Calculated properties

Crystal	Space group	Case	Method	Remark	Result	experiment
HfMo3CN3	Amm2	-	DFT-PBEsol	-	mean atomic volume 10.4 Å³ per atom	-
Sc2As	P4/nmm, tetragonal	-	optB86b-vdW	-	mean atomic volume 19.6 Å³ per atom	-
AgHg2GaSe4	I-42m	-	DFT (LDA)	-	E_form -0.30 eV/atom	-
Sc3InO6	P-3m1	-	DFT-PBEsol	-	CBM effective mass 0.50 m_e	-
Cu4Mo	R-3m, rhombohedral	-	MACE-MPA-0 (machine-learned potential)	without LO-TO splitting	highest phonon wavenumber at q = 0 (without LO–TO splitting) 229 1/cm	-
AuPt2	C2/m	on the lattice of AuCu2	HSE12s	-	N(E) within ~0.4 eV of E_F 0.859 states/eV per atom	-
HfBaSe3	R-3c, rhombohedral	keeping the BaHfS3 lattice	DFT-HSE06	-	theoretical lowest direct band-gap energy E_dir 1.173 eV	-
ZrPd2Mg	Fm-3m	-	DFT-HSE06	doubtful	average Fermi velocity 6.700 10⁵ m/s	-
Al4CuNiIr2	Cmmm, orthorhombic	-	DFT-r2SCAN	-	dimensionless electron–phonon coupling λ_el-ph 0.237; mean free path of electrons at 300 K 20.57 nm	-
ordered RbAgSe0.5Te0.5	P-6m2, hexagonal	-	PET-MAD-S 1.6 (machine-learned potential)	-	mean atomic volume 32.2 Å³ per atom	-
ordered Ga0.75Al0.25N	P3m1, trigonal	biaxial ε_∥ = -1.2%, (0001) plane	DD-r2SCANH	-	theoretical lowest direct band-gap energy E_dir 4.216 eV	Ga0.75Al0.25N (alloy, P63mc): band gap 3.95 eV (film, 106 nm, 300 K, spectroscopic ellipsometry)
Bi3SbS4Br4	P1, triclinic	biaxial ε_∥ = -1.2%, (100) plane	B1WC	-	theoretical band gap E_g 2.24 eV	-
ordered CdSn0.5Si0.5P2	I-4, tetragonal	-	DFT-r2SCAN	-	mean atomic volume 23.3 Å³ per atom	-
B2AsSb	P-4m2, tetragonal	-0.75% [001] uniaxial strain	PBEsol+D3	-	mean atomic volume 15.7 Å³ per atom	-
orthorhombic copper zinc silicon sulfide	-	+2.25% strain along [001], no Poisson relaxation	DFT-PBEsol	-	energy relative to the unstrained structure 4.834 meV atom⁻¹; axial stress under uniaxial loading (tensile positive) 3.860 GPa	-
CuNiCa	Imma, orthorhombic	-	MS-PBEl	-	theoretical band gap E_g 0.00 eV	-